Simulation summary

DFT-HSE06 gives In5P2As3 (I-4m2) a computed smallest direct gap of 0.760 eV. Experiment gives In5P2As3 (alloy, F-43m) a band gap of 0.79 eV (film, 77 K, photoluminescence).
DFT-PBEsol gives TiGaBr6 (R-3) a V/N of 25.9 Å3/atom.
DFT-r2SCAN predicts that Y3GaSe2 (yttrium gallium selenide) (C2/c) has a V/N of 24.7 Å3/atom.
PET-OMAD-S (machine-learned potential) predicts that CaLaY2Te4 (P2/m) (+1.6% uniaxial strain along [001]) has a V/N of 29.7 Å3/atom.
DFT-PBEsol predicts that rocksaline WMgN2 has a V/N of 9.6 Å3/atom.
PET-MAD-S 1.6 (machine-learned potential) gives SnPTe3 (P2_1/m) a wavenumber of the lowest-lying optical phonon at the Brillouin zone centre (negative if imaginary) of -68.53 cm-1.
r2SCAN+rVV10 gives MnRuBr6 (manganese ruthenium bromide) (C2/m) a V/N of 27.2 Å3/atom.
WC gives Ni5In intermetallic (Cmmm) (spins alternating (100) planes) a computed VBM–CBM gap of 0.00 eV.
optPBE-vdW gives Ta3VCo2 intermetallic (Fmm2) a V/N of 15.0 Å3/atom.
DFT-r2SCAN gives hexagonal-diamond germanium (P6_3/mmc) (+4.5% shear strain between [0001] and [1-100]) a strain-induced change in total energy of 6.332 meV/atom and a shear stress of 1.949 GPa.
rev-vdW-DF2 predicts that Zr2Hf2Se7Te (Pm) (+0.75% uniaxial strain along [100]) has a V/N of 25.8 Å3/atom.
PET-OMAD-S+D3(BJ) (machine-learned potential) predicts that C16H10ZnN4O2 (P-1) (remark: doubtful: it relaxed to a cell whose proportions differ from the given one's by over 8%) has a wavenumber of the lowest-lying optical phonon at the Brillouin zone centre (negative if imaginary) of -98.54 cm-1.